Calculated properties

We ran PBE on SrAu2 [#191] and found that its D(E) averaged from about 0.2 eV below to about 0.2 eV above EF is 0.323 states/eV per atom and its mean Fermi velocity ⟨vF⟩ is 8.112 10⁵ m/s.
We ran PBE on vanadium incorporated on the W sublattice in WReO6 [#123] (1 of 4 replaced) and found that its D(E) averaged from about 0.4 eV below to about 0.4 eV above EF is 0.146 states/eV per atom.
We ran PBE on MgZn2O3 [#156] (+0.75% in-plane biaxial strain, (0001)-oriented (pseudocubic {111})) and found that its calculated widest band gap in the vicinity of the Fermi level is 1.204 eV and its calculated HOMO-LUMO gap is 1.204 eV. Experiment gives MgZn2O3 (alloy, P63mc) a band gap of 3.99 eV (film, optical transmission).
We ran PET-OMat-S (machine-learned potential) on a neutral As vacancy in LiBeAs [#129] (48-atom host supercell, chemical potentials taken from the elemental phases) and found that its energy of formation is 2.74 eV.
We ran LDA on Y2Sc3N5 [#12] (remark: doubtful: it includes the strain energy of another functional's geometry) and found that its heat of formation is -2.40 eV/atom.
When a sheet of HfSn2Te5Se is calculated with PBE, the D(E) averaged from about 0.4 eV below to about 0.4 eV above EF is 0.312 states/eV per atom.
When CaGa2(10-10) surface [#194] (11.5 Å thick film) is calculated with LDA (remark: doubtful: it includes the strain energy of another functional's geometry), the surface energy γ is 1.47 J/m^2.
We ran r2SCAN+D3(BJ) on Hg incorporated on the Ga sublattice (site 5 of 5) in ordered In0.25Ga0.625Al0.125Se [#156] (1 of 20 replaced) (remark: doubtful: the moment doesn't fit the electron count, so bands are partly filled on this k-mesh) and found that its net spin magnetic moment per cell is 0.556 μ_B and its max. atomic spin moment ms is 0.035 μ_B.
We ran RPBE on an ultrathin sheet of MoW2Te6 and found that its ionization energy is 4.64 eV.
When a neutral Bi vacancy (site 1 of 2) in MgBi2TiO6 [#146] (calculated in a cell of 30 atoms) is calculated with LDA (remark: doubtful: the moment doesn't fit the electron count, so bands are partly filled on this k-mesh), the calculated widest band gap in the vicinity of the Fermi level is 2.193 eV and the calculated HOMO-LUMO gap is 0.000 eV.
We ran LDA on Ge incorporated on the Al sublattice in In3BiAlSb3 [#160] (1 of 4 replaced) (remark: doubtful: it includes the strain energy of another functional's geometry) and found that its substitutional energy is 0.93 eV.
When Pb incorporated on the In sublattice in ordered In0.5Al0.5N [#122] (1 of 8 replaced) is calculated with r2SCAN+rVV10 (remark: doubtful), the net spin magnetic moment per cell is 0.375 μ_B and the max. atomic spin moment ms is 0.062 μ_B.
When Au substituting for Ag in Li2AgSn [F-43m] (1 in 8) is calculated with PBE, the substitutional energy is -0.63 eV.
When Te incorporated on the S sublattice (site 2 of 3) in Ti6SeS5 [#187] (Te doping level: 5%) is calculated with PBEsol (remark: doubtful: the average over energy may be far from the value at the Fermi level itself, and can even change the other way), the D(E) averaged from about 0.4 eV below to about 0.4 eV above EF is 0.595 states/eV per atom.
When a neutral Zn vacancy (site 2 of 3) in CdZn5 [#187] (24-atom simulation cell, Cd-rich chemical potentials) is calculated with r2SCAN, the energy of formation is 0.21 eV.
We ran r2SCAN on FeCoNi(1 0 0) surface [#107] (6.1 Å thick film) and found that its vacuum work function is 4.27 eV.